DFT results

Formula  Space group  Theory  Remark  ε(0)  experiment
LiZnPO₄  Cc  r2SCAN+D4  -  5.6  -
Na₂WO₄  Fd3̄m  r2SCAN0  -  5.6  static permittivity = 5.7 (ceramic, microwave frequency, cold sintered, optimised sintering and heat treatment)
CaC2-type BaO₂  -  B3LYP  -  15.9  static permittivity = 10.7 (298 K, at 2 MHz)
MgNb2O6  Pbcn  HSE06  -  21.7  static permittivity = 21.4 (ceramic, at microwave frequency)
CsCl-type TlCl  -  r2SCANh  -  62.7  static permittivity = 31.9 (CsCl type, infrared reflectivity oscillator fit)
antifluorite Mg₂Ge  Fm3̄m  PBE+D3  -  22.4  static permittivity = 21.7
grossular garnet Ca₃Al₂Si₃O₁₂  -  revPBE  -  10.1  static permittivity = 8.53 (grossular, 298 K)
Cs2W3O9(TeO3)  P63  r2SCAN0  -  19.5  -
chalcopyrite ZnSiP₂  -  r2SCAN+D3  -  11.1  static permittivity = 11.52 (average over crystal directions)
spinel ZnGa₂O₄  -  r2SCAN+D3  -  10.3  static permittivity = 11.3 (single crystal, capacitance)
Ag₆Mo₁₀O₃₃  P1̄  PBE  it relaxed far from the starting structure  17.1  static permittivity = 14 (ceramic, microwave frequency, sintered at 500 °C)
KIO4  I41/a  B3LYP  -  5.9  static permittivity = 5.09 (scheelite structure, polycrystal, 298 K)
CaF₂  Fm3̄m  PBE+D3  -  8.1  static permittivity = 6.8 (fluorite)
BaGa2Si2O8  C2/c  r2SCANh  -  7.8  BaGa2Si2O8 (phase not stated): static permittivity = 7.6 (ceramic, at microwave frequency)
inverse spinel CuFe₂O₄  Imma  r2SCAN, with HSE06's ε∞  -  18.3  CuFe2O4 (phase not stated): static permittivity = 11.1 (at 172.5 MHz, tan delta 0.212)
rock-salt AgBr  Fm3̄m  B3LYP  -  22.4  static permittivity = 13.1 (face centered cubic)
perovskite KCoF3  Pm-3m  r2SCAN+U, with HSE06's ε∞  -  7.1  static permittivity = 7.04 (capacitance at 100 kHz)
monoclinic Al₂Mo₃O₁₂  -  PBE  -  7.0  -
rock-salt RbCl  -  r2SCAN+D4  -  4.7  static permittivity = 4.92 (NaCl type)
rock-salt NiO  -  r2SCAN+U, with HSE06's ε∞  with the DFT code's ε∞  11.4  static permittivity = 11.8 (rocksalt)
cubic KZnF₃  -  RPBE  -  11.9  static permittivity = 8.6 (single crystal, infrared reflectivity at room temperature)
Na3AlF6  P21/c  B3LYP  -  7.1  static permittivity = 6 (bulk value)
CaTa₄O₁₁  P6₃22  revPBE  -  53.4  static permittivity = 30 (in the basal plane, LCR meter)
olivine LiMgPO₄  -  LDA  -  7.1  static permittivity = 6.4 (ceramic, sintered at 950 C for 2 h)